According to HSE06@PBE, the (11-20) surface plane of AlIn<sub>2</sub>P<sub>2</sub>As (P3m1) (film thickness 8.3 Å) has a computed energy band gap of 2.01 eV.
At the PBE level, the (100) surface plane of Ag<sub>2</sub>Na<sub>3</sub>Cl<sub>5</sub> (C2/m) (film thickness 17.2 Å) shows an ionization potential (IP) of 6.63 eV.
According to HSE06@PBE, the (001) surface plane of rock-salt lead selenide (Fm-3m) (film thickness 9.3 Å) has an ionization potential (IP) of 4.82 eV.
At the LDA level, InBGaAl<sub>2</sub>P<sub>5</sub> (R3m) (remark: doubtful: it includes the strain energy of another functional's geometry) shows a formation energy per atom of -0.27 eV/atom.
According to PBEsol, the (110) surface plane of zinc-blende boron nitride (film thickness 9.0 Å) has an ionization potential (IP) of 6.70 eV.
According to PBEsol, substitutional Mn on the Rh site in Al<sub>2</sub>RhRu<sub>3</sub>Ti<sub>2</sub> (P4/mmm) (1 out of 4) has a substitutional energy of 1.28 eV.
According to MS2, a neutral F interstitial defect in ordered Ge<sub>0.25</sub>Si<sub>0.75</sub> (C2) (24 atoms/cell) (remark: doubtful) has a M<sub>tot</sub> per cell of 0.000 μB and a maximum site-projected spin moment of 0.000 μB.
At the PBEsol level, HgCdSeTe (R3m) shows a unit-cell edge length a of 4.465 Å and a c of 21.84 Å.
At the r2SCAN level, Ti<sub>4</sub>Ca<sub>3</sub>BaO<sub>12</sub> (Im-3m) shows a CBM effective mass of 0.60 mₑ.
According to PBE, GaAl3B2As5P (Cm) has a mean shortest distance from P to any other atom of 2.049 Å and a mean shortest distance from As to any other atom of 2.205 Å.
At the PBEsol level, the (010) surface plane of VTa<sub>2</sub>C<sub>3</sub> (Immm) (film thickness 6.5 Å) shows an average nearest-neighbor distance ⟨d<sub>NN</sub>⟩ of 2.096 Å, a film thickness (nucleus to nucleus) of 4.489 Å and a separation of the closest pair of atoms of 1.969 Å.
At the LDA level, a 2D form of SnHfS<sub>2</sub>Se<sub>2</sub> (C2/m) (1L) shows an E<sub>vac</sub> − E<sub>F</sub> of 6.12 eV.
According to revPBE, Ca<sub>4</sub>Cd<sub>4</sub>AsP<sub>3</sub>Cl<sub>4</sub> (P-6m2) (remark: doubtful: it includes the strain energy of another functional's geometry) has a ΔE<sub>mix</sub> vs. P-6m2 CdCaAsCl and P-6m2 CdCaPCl of 0.062 meV atom⁻¹.
According to PBEsol, Ag substituting for Mg (site 1 of 7) in BaMg14Ga (Amm2) (1 in 28) (remark: doubtful: it includes the strain energy of another functional's geometry) has a substitutional energy of -0.14 eV.
At the revPBE level, the (0001) surface of In (P63/mmc) (8.3 Å film) shows an electronic DOS in a window of about ±0.2 eV centered on the Fermi energy of 0.565 states/eV per atom.
At the PBE+D3 level, the (110) surface plane of chalcopyrite cadmium tin arsenide (film thickness 4.3 Å) (remark: doubtful: it includes the strain energy of another functional's geometry) shows a γ<sub>surf</sub> of 0.56 J m⁻².
According to PET-OMAD-S (machine-learned potential), IrRu<sub>2</sub> (C2/m) has a formation energy per atom of -0.03 eV/atom.
Measurements on ZrTe (P63/mmc) find a volume of 22.49 Å³/atom (diffraction). At the PBE level, NiAs-type zirconium monotelluride shows a volume of 23.9 Å3/atom.
According to PBEsol, a neutral P vacancy (site 3 of 5) in AlGa<sub>3</sub>InP<sub>5</sub> (R3m) (40 atoms/cell) (remark: doubtful: the moment doesn't fit the electron count, so bands are partly filled on this k-mesh) has a M<sub>tot</sub> per cell of 0.864 μB and a maximum site-projected spin moment of 0.048 μB.
According to HSE03, the (11-20) surface plane of SnGeSeTe (R3m) (film thickness 4.2 Å) has a computed energy band gap of 1.13 eV.
Experiment gives TiO2 (phase not stated) an ionisation energy of 7.3 eV. At the PBE level, the (010) surface of TiO2 (Pnma) (7.5 Å film) shows an ionization potential (IP) of 7.85 eV.
At the PBE level, the (001) surface plane of SnAg<sub>2</sub>BaS<sub>4</sub> (I222) (film thickness 8.3 Å) shows an average nearest-neighbor distance ⟨d<sub>NN</sub>⟩ of 2.538 Å, a film thickness (nucleus to nucleus) of 6.988 Å and a separation of the closest pair of atoms of 2.386 Å.
According to revPBE, MnCoSi (Pnma) (remark: doubtful: it includes the strain energy of another functional's geometry) has a formation energy per atom of -0.33 eV/atom.
According to PBE+D3(BJ), substitutional Cl on the Se site (site 1 of 4) in MoWS<sub>2</sub>Se<sub>2</sub> (P3m1) (8.33% Cl-doped) has a unit-cell edge length a of 3.201 Å, a c of 24.87 Å, an average distance from the dopant site to its 3 nearest neighbors of 2.487 Å and a volume change per atom of -0.753 %.
According to PBE, the (010) surface plane of SnMg<sub>2</sub>S<sub>3</sub> (Immm) (film thickness 11.0 Å) has an ionization potential (IP) of 4.66 eV.
At the PBEsol level, the (0001) surface plane of CrSr<sub>3</sub>N<sub>3</sub> (P6<sub>3</sub>/m) (film thickness 13.1 Å) (remark: doubtful) shows an electronic DOS in a window of about ±0.2 eV centered on the Fermi energy of 0.230 states/eV per atom.
At the HSE06@PBE level, GeS2 (P42/nmc) shows a computed minimum vertical band gap of 2.247 eV.
As measured, undoped PbSe0.5Te0.5 (alloy, Fm-3m) has a band gap of 0.3 eV (300 K, optical gap). According to PBE0, a neutral Pb-on-Se antisite (site 2 of 3) in Pb2SeTe (P1) (24-atom cell) (remark: doubtful: the run may have ended in a false, metastable or unconverged electronic or spin state) has a computed widest DOS gap near the Fermi level E<sub>F</sub> of 0.222 eV, a computed highest occupied to lowest unoccupied eigenvalue gap of 0.000 eV, a M<sub>tot</sub> per cell of 0.000 μB and a maximum site-projected spin moment of 0.000 μB.
According to PBE, a neutral O vacancy (next to 1 Ta) in Ta<sub>2</sub>ScYO<sub>8</sub> (P2) (24-atom simulation cell, with respect to the elemental phases) has a formation energy of 6.58 eV.
At the LAK level, a neutral native Si interstitial in ordered PtGe<sub>0.25</sub>Si<sub>0.75</sub> (Pmc2<sub>1</sub>) (32-atom simulation cell, with respect to the elemental phases) (remark: doubtful: it includes the strain energy of another functional's geometry) shows a formation energy of 4.60 eV.
At the PBEsol level, substitutional Zn on the Fe site (4-fold site) in magnetite (iron(II,III) oxide) (Fd-3m) (1 out of 12) shows an electronic DOS in a window of about ±0.4 eV centered on the Fermi energy of 0.532 states/eV per atom, a spin polarization near E<sub>F</sub> of -47.56 %, a M<sub>tot</sub> per cell of 21.87 μB and a maximum site-projected spin moment of 3.650 μB.
At the PBE+D3(BJ) level, substitutional Se on the Sb site (site 1 of 3) in BiSbTe<sub>2</sub> (P3m1) (1 out of 9) (remark: doubtful) shows a substitutional energy of -0.11 eV.